{"compound": "TiTa₂V₃N₆", "space_group": "#156", "method": "r²SCAN+D3(BJ)", "density of states within about 0.4 eV of the Fermi level [states/eV per atom]": 0.310}
{"compound": "Sr2Pd2Ag", "space_group": "C2/m", "method": "vdW-DF-cx", "density of states within about 0.4 eV of the Fermi level [states/eV per atom]": 0.377}
{"compound": "AlIn₃N₂PAs", "space_group": "#8", "method": "DFT-r2SCAN", "density of states within about 0.4 eV of the Fermi level [states/eV per atom]": 0.095, "highest zone-centre vibration of the computed cell [cm⁻¹]": 677.4, "energy of mixing from In4N2PAs and Al4N2PAs in the Cm structure [meV/atom]": -44.60}
{"compound": "Zn3Pt6CoNi2", "space_group": "C2/m", "method": "HSE03", "density of states within about 0.4 eV of the Fermi level [states/eV per atom]": 0.277, "spin polarisation near the Fermi level [%]": -17.21, "largest spin moment on one atom [μB]": 2.570}
{"compound": "Ta₃W₆Ti₂Nb", "space_group": "#71", "method": "DFT-r2SCAN", "density of states within about 0.4 eV of the Fermi level [states/eV per atom]": 0.923}
{"compound": "Ir₂CdAl", "space_group": "#65", "method": "DFT (LDA)", "density of states within about 0.4 eV of the Fermi level [states/eV per atom]": 0.479}
{"compound": "Ti4Bi2Sb5As", "space_group": "Amm2", "method": "DFT-HSE06", "density of states within about 0.4 eV of the Fermi level [states/eV per atom]": 0.274, "energy of mixing from Ti2BiSb3 and Ti2BiAs3 in the Fmm2 structure [meV/atom]": 11.48}
{"compound": "TaVPt₆", "space_group": "#65", "method": "rSCAN", "density of states within about 0.4 eV of the Fermi level [states/eV per atom]": 0.633, "spin polarisation near the Fermi level [%]": 27.53, "largest spin moment on one atom [μB]": 1.447}
{"compound": "L10 PdZn", "method": "LDA (VWN)", "density of states within about 0.4 eV of the Fermi level [states/eV per atom]": 0.323}
{"compound": "La₃Y₂Ta₂O₁₂", "space_group": "#8", "method": "r²SCAN+D3(BJ)-ATM", "remark": "doubtful: a missing or small moment may come from starting with too little spin, or none", "density of states within about 0.4 eV of the Fermi level [states/eV per atom]": 0.102}
{"compound": "Ni3PdZn8", "space_group": "Pm-3m", "method": "WC", "remark": "doubtful", "density of states within about 0.4 eV of the Fermi level [states/eV per atom]": 0.395}
{"compound": "TiWSi", "space_group": "#62", "method": "HISS", "density of states within about 0.4 eV of the Fermi level [states/eV per atom]": 0.311}
{"compound": "BaCaMo₄O₈", "space_group": "#38", "system": "+1.2% uniaxial strain along [001]", "method": "DFT-PBEsol", "density of states within about 0.4 eV of the Fermi level [states/eV per atom]": 0.310, "energy relative to the unstrained cell [meV/atom]": 1.303, "uniaxial stress, positive in tension [GPa]": 2.971}
{"compound": "cubic perovskite monostrontium ruthenate", "method": "TM", "density of states within about 0.4 eV of the Fermi level [states/eV per atom]": 0.380, "spin polarisation near the Fermi level [%]": -24.44, "largest spin moment on one atom [μB]": 1.381, "experiment": "SrRuO3 (Pnma): ordered moment 1.4 μB (for Ru, neutron powder diffraction)"}
{"compound": "MgCuO₂", "space_group": "#67", "method": "DFT-r2SCAN", "density of states within about 0.4 eV of the Fermi level [states/eV per atom]": 0.269}
{"compound": "BaSr₃Cd₄In₄", "space_group": "#6", "method": "DFT-HSE06", "density of states within about 0.4 eV of the Fermi level [states/eV per atom]": 0.434}